{"formula": "PbCdIn2Cl6", "sg": "P4mm", "xc": "HSE06 hybrid DFT", "theoretical band gap [eV]": 3.68}
{"formula": "CaMg2Se3", "sg": "Immm, orthorhombic", "xc": "r2SCAN meta-GGA", "bulk modulus [GPa]": 60}
{"formula": "Y4Rh3Zn", "sg": "Pmmm, orthorhombic", "xc": "r2SCAN meta-GGA", "nearest neighbours (Y–Rh) [Å]": 2.93, "nearest neighbours (Y–Zn) [Å]": 2.99}
{"formula": "Pt8Ga2Ge", "sg": "C2/m", "xc": "r2SCAN meta-GGA", "reflectance (450 nm) [%]": 53, "reflectance (550 nm) [%]": 56, "reflectance (633 nm) [%]": 59, "reflectance (650 nm) [%]": 59}
{"formula": "AuCrTe2", "sg": "R-3m, rhombohedral", "xc": "r2SCAN+rVV10", "nearest neighbours (Au–Te) [Å]": 2.57, "nearest neighbours (Cr–Te) [Å]": 2.72}
{"formula": "SrSnGe2S6", "sg": "C2/c, monoclinic", "xc": "r2SCAN+rVV10", "field gradient Vzz (Sr) [×10²¹ V/m²]": -0.87, "field gradient's asymmetry (Sr)": 0.18, "quadrupole coupling size (Sr) [MHz]": 6.38, "highest NQR line (Sr) [MHz]": 1.06, "field gradient Vzz (Sn) [×10²¹ V/m²]": 12.4, "field gradient's asymmetry (Sn)": 0.72}
{"formula": "Hf2InN", "sg": "P63/mmc, hexagonal", "xc": "r2SCAN meta-GGA", "colour CIELAB (L*)": 78, "colour CIELAB (a*)": -3, "colour CIELAB (b*)": -3, "colour CIELAB (C*)": 4}
{"formula": "BaCoF5", "sg": "C2/m", "xc": "r2SCAN+U", "energy above hull [meV/atom]": 36, "density [g/cm³]": 5.03}
{"formula": "Co(H3PO4)2(H2PO4)2", "sg": "P-1, triclinic", "xc": "r2SCAN+U+rVV10", "elastic constant (C11) [GPa]": 67.8, "elastic constant (C12) [GPa]": 34.5, "elastic constant (C13) [GPa]": 19.6, "elastic constant (C22) [GPa]": 83.1, "elastic constant (C23) [GPa]": 17.4, "elastic constant (C33) [GPa]": 46.0}
{"formula": "K2ScHBr6", "sg": "P-1", "xc": "r2SCAN+rVV10 shifted to the HSE06 gap", "refractive index at long wavelengths": 1.80, "electronic permittivity": 3.24, "refractive index at 589 nm": 1.85, "birefringence at long wavelengths": 0.160, "birefringence at 589 nm": 0.181, "Abbe number": 24}
{"formula": "Sr3In2Ge4", "sg": "C2/m, monoclinic", "xc": "r2SCAN meta-GGA", "volume [Å³/atom]": 26.8}
{"formula": "(VO)2(SeO3)2·5H2O", "sg": "C2/c, monoclinic", "xc": "r2SCAN+U+rVV10", "distance to the next valence band of its spin [eV]": 0.01}
{"formula": "ScZrTi2Sb2", "sg": "I4mm, tetragonal", "xc": "r2SCAN meta-GGA", "largest spin moment within a sphere [μB]": 0.77}
{"formula": "palladium monotelluride", "sg": "Imm2, orthorhombic", "xc": "r2SCAN meta-GGA", "interband ε2 (0.5 eV)": 77, "interband ε2 (0.75 eV)": 64, "interband ε2 (1 eV)": 55, "interband ε2 (1.25 eV)": 35, "interband ε2 (1.5 eV)": 27, "interband ε2 (2 eV)": 13}
{"formula": "Mg12In3Sn", "sg": "P4/mmm, tetragonal", "xc": "r2SCAN meta-GGA", "plasma frequency [eV]": 6.84, "rms Fermi velocity [×10⁵ m/s]": 10.2, "resistivity times mean free path [×10⁻¹⁶ Ω m²]": 11.2, "lowest plasma frequency [eV]": 6.42, "highest plasma frequency [eV]": 7.05, "resistivity times mean free path along best axis [×10⁻¹⁶ Ω m²]": 10.6}
{"formula": "CaCu3Ge", "sg": "Cmcm, orthorhombic", "xc": "r2SCAN meta-GGA", "width of hyperbolic range [eV]": 0.00, "mean interband ε2 from 800 to 2500 nm": 45}
{"formula": "Mg7NiO8", "sg": "P4/mmm, tetragonal", "xc": "GW (G0W0 from r2SCAN)", "theoretical band gap [eV]": 5.00}
{"formula": "AgBiP2S6", "sg": "P-1, triclinic", "xc": "r2SCAN+rVV10", "elastic constant (C11) [GPa]": 78.4, "elastic constant (C12) [GPa]": 14.7, "elastic constant (C13) [GPa]": 20.0, "elastic constant (C22) [GPa]": 48.3, "elastic constant (C23) [GPa]": 18.1, "elastic constant (C33) [GPa]": 51.6}
{"formula": "Pt2PdSb", "sg": "P4/mmm, tetragonal", "case": "121Sb Mössbauer resonance", "xc": "r2SCAN meta-GGA", "isomer shift against InSb (Sb) [mm/s]": 0.74, "quadrupole coupling (Sb) [mm/s]": 0.63, "field gradient Vzz (Sb) [×10²¹ V/m²]": -1.43, "field gradient's asymmetry (Sb)": 0.00}
{"formula": "Ca3Zn3Al", "sg": "Cmcm, orthorhombic", "xc": "r2SCAN meta-GGA", "interband ε2 (3 eV)": 6.1, "interband ε2 (5 eV)": 4.6}
{"formula": "La2GaAl3", "sg": "Fmmm", "xc": "r2SCAN meta-GGA", "permittivity at 633 nm (ε1)": 4.7, "permittivity at 633 nm (ε2)": 16}
{"formula": "gallium phosphide", "sg": "P42/mnm, tetragonal", "xc": "r2SCAN meta-GGA", "shear modulus [GPa]": 40.5, "Young's modulus [GPa]": 104, "Poisson ratio": 0.28, "density [g/cm³]": 3.91, "hydrostatic bulk modulus [GPa]": 79.1, "universal anisotropy index": 0.37, "measured": "GaP (F-43m): shear modulus = 55.3 GPa (isotropic average of measured elastic constants), Young's modulus = 140 GPa, Poisson's ratio = 0.305 (298 K), density = 4.13 g/cm³ (theoretical density); GaP (zincblende, F-43m): bulk modulus = 88.7 GPa"}
{"formula": "Ag2FeF6", "sg": "C2/m, monoclinic", "xc": "r2SCAN+U", "log moment slope with log volume": 0.06, "hydrostatic bulk modulus [GPa]": 81.1}
{"formula": "Cs2KAsCl6", "sg": "Fm-3m, cubic", "xc": "r2SCAN+rVV10", "electron density of states mass [m_e]": 1.8, "effective density of conduction states at 300 K [per cm³]": 6.2e+19, "distance to the next conduction band [eV]": 0.42, "hole mass [m_e]": 2.9, "hole density of states mass [m_e]": 7.2, "effective density of valence states at 300 K [per cm³]": 4.9e+20}
{"formula": "Sr2InPbP", "sg": "P21/m", "xc": "r2SCAN+rVV10", "interband onset [eV]": 0.74, "sunlight absorbed by an opaque piece [%]": 56, "daylight through a 10 nm film [%]": 30, "width of hyperbolic range [eV]": 0.00, "mean interband ε2 from 800 to 2500 nm": 9.2}
{"formula": "ZrRh5Si", "sg": "P4/mmm", "xc": "r2SCAN meta-GGA", "field gradient Vzz (Zr) [×10²¹ V/m²]": -0.28, "field gradient's asymmetry (Zr)": 0.00, "quadrupole coupling size (Zr) [MHz]": 1.18, "highest NQR line (Zr) [MHz]": 0.353, "field gradient Vzz (Si) [×10²¹ V/m²]": 1.08, "field gradient's asymmetry (Si)": 0.00}
{"formula": "K6MnS4", "sg": "P63mc, hexagonal", "xc": "r2SCAN+rVV10", "magnetic moment [μB/atom]": 0.00}
{"formula": "Ca2SiSe4", "sg": "Ama2", "xc": "r2SCAN+rVV10", "electron effective mass [m_e]": 0.55}
{"formula": "Ti6MnIr5", "sg": "Cmmm", "xc": "r2SCAN meta-GGA", "formation energy [eV/atom]": -0.82}
{"formula": "TaFeGa", "sg": "Imma", "xc": "r2SCAN meta-GGA", "elastic constant (C44) [GPa]": 124, "elastic constant (C55) [GPa]": 118, "elastic constant (C66) [GPa]": 113}
{"formula": "CrPSe3", "sg": "P-1", "xc": "r2SCAN+rVV10", "other spins edge below the valence band top [eV]": 0.26, "other spins edge above the conduction band bottom [eV]": 0.41}
{"formula": "Ba2Zn(BO3)2", "sg": "C2/m, monoclinic", "xc": "HSE06 hybrid DFT", "theoretical band gap [eV]": 5.70}